Calculated properties

HSE06 predicts that RuCo3Al4 in P4/mmm (remark: without LO-TO splitting) has a highest Γ-point phonon frequency of 451 1/cm.
vdW-DF-cx predicts that Ba2AuCu in Fm-3m (on the lattice of Ca2AuCu) (remark: without LO-TO splitting) has a highest Γ-point phonon frequency of 161 1/cm.
rVV10 predicts that HfPtS4 in P-3m1 (-1% biaxial strain in the (0001) plane) (remark: without LO-TO splitting) has a highest Γ-point phonon frequency of 328 1/cm.
PET-MAD-S 1.6 (machine-learned potential) gives KLi2F3 in Immm (+0.8% biaxial strain in the (010) plane) (remark: without LO-TO splitting) a highest Γ-point phonon frequency of 470 1/cm.
r2SCAN+D3(BJ) predicts that AsP5 in Cm (remark: without LO-TO splitting) has a highest Γ-point phonon frequency of 482 1/cm.
PET-MAD-S 1.6 (machine-learned potential) gives InScGaY2N5 in Cm (remark: without LO-TO splitting) a highest Γ-point phonon frequency of 638 1/cm.
SevenNet-l3i5 (machine-learned potential) gives B4PAs2Sb in R3m (+0.5% biaxial strain in the (11-20) plane) (remark: without LO-TO splitting) a highest Γ-point phonon frequency of 720 1/cm.
rVV10 predicts that Ti2PtSSe5 in P3m1 (at 4 GPa) (remark: without LO-TO splitting) has a highest Γ-point phonon frequency of 321 1/cm.
PBEsol predicts that MgPd2Ag in Fm-3m (remark: without LO-TO splitting) has a highest Γ-point phonon frequency of 253 1/cm.
MACE-MPA-0 (machine-learned potential) predicts that TiTaCr4 in F-43m (+1% biaxial strain in the (110) plane) (remark: without LO-TO splitting) has a highest Γ-point phonon frequency of 299 1/cm.
EAM (force field) gives Co2Ni3Ag in P4/mmm (remark: without LO-TO splitting) a highest Γ-point phonon frequency of 296 1/cm.
r2SCAN gives TiZnNi6 in Cmmm (remark: without LO-TO splitting) a highest Γ-point phonon frequency of 283 1/cm.
r2SCAN predicts that SnGeSi6 in Cm (remark: without LO-TO splitting) has a highest Γ-point phonon frequency of 480 1/cm.
HSE06 predicts that bismuth vanadate in C2/m (on the lattice of InVO4) (remark: without LO-TO splitting) has a highest Γ-point phonon frequency of 987 1/cm. Measurements on unstrained BiVO4 (monoclinic, C2/c) find a highest zone-centre phonon of 825 cm⁻¹ (powder, Raman spectroscopy).
PBEsol gives rhombohedral bismuth ferrite in R3c (-1% uniaxial strain along [0001]) (remark: without LO-TO splitting) a highest Γ-point phonon frequency of 564 1/cm. Experimentally, unstrained BiFeO3 (R3c) has a highest zone-centre phonon of 598.84 cm⁻¹ (E mode, highest Raman-active mode).
PBEsol predicts that SrAg2SiS3Se in P1 (on the lattice of BaAg2SiS3Se) (remark: without LO-TO splitting) has a highest Γ-point phonon frequency of 494 1/cm.
r2SCAN predicts that BaSr3Cl4Br4 in I4mm (remark: without LO-TO splitting) has a highest Γ-point phonon frequency of 184 1/cm.
PBEsol predicts that Ca2AuO2Br in R-3m (remark: without LO-TO splitting) has a highest Γ-point phonon frequency of 602 1/cm.
PET-MAD-S 1.6 (machine-learned potential) predicts that Ge3Si in Pmma (-1.5% biaxial strain in the (010) plane) (remark: without LO-TO splitting) has a highest Γ-point phonon frequency of 406 1/cm.
PET-OMat-S (machine-learned potential) predicts that CaPdAg in Imma (remark: without LO-TO splitting) has a highest Γ-point phonon frequency of 216 1/cm.
r2SCAN predicts that AgInC4N4 in P-43m (remark: without LO-TO splitting) has a highest Γ-point phonon frequency of 2276 1/cm.
HSE06 gives SrCdBiF in P4/nmm (-2% uniaxial strain along [110]) (remark: without LO-TO splitting) a highest Γ-point phonon frequency of 225 1/cm.
r2SCAN predicts that Ru2Al3 in P-3m1 (remark: without LO-TO splitting) has a highest Γ-point phonon frequency of 370 1/cm.
r2SCAN gives wurtzite gallium phosphide (-0.75% biaxial strain in the (10-10) plane) (remark: without LO-TO splitting) a highest Γ-point phonon frequency of 382 1/cm. In experiments on unstrained GaP (zincblende, F-43m), the highest zone-centre phonon is 365 cm⁻¹ (quoted experimental phonon frequency).
EAM (force field) gives PtAg5 in P-6m2 (remark: without LO-TO splitting) a highest Γ-point phonon frequency of 170 1/cm.
LDA gives SnI3 in C2/m (remark: without LO-TO splitting) a highest Γ-point phonon frequency of 208 1/cm.
r2SCAN gives PtSn3S7Se in R3m (remark: without LO-TO splitting) a highest Γ-point phonon frequency of 335 1/cm.
PBEsol predicts that vanadium dioxide(R) (+1.5% biaxial strain in the (110) plane) (remark: without LO-TO splitting) has a highest Γ-point phonon frequency of 673 1/cm. Measurements on unstrained VO2 (low-temperature phase, P21/c) find a highest zone-centre phonon of 710 cm⁻¹ (infrared-active, E perpendicular to a_m, infrared spectroscopy).
PBEsol gives TiMo3 in Immm (remark: without LO-TO splitting) a highest Γ-point phonon frequency of 305 1/cm.
r2SCAN gives Sc3GaN in Pm-3m (remark: without LO-TO splitting) a highest Γ-point phonon frequency of 532 1/cm.
PET-MAD-S 1.6 (machine-learned potential) gives InB3As2Sb2 in R3m (remark: without LO-TO splitting) a highest Γ-point phonon frequency of 642 1/cm.
PET-OMAD-S+D3(BJ) (machine-learned potential) predicts that BiN2F5 in Immm (remark: without LO-TO splitting) has a highest Γ-point phonon frequency of 2382 1/cm.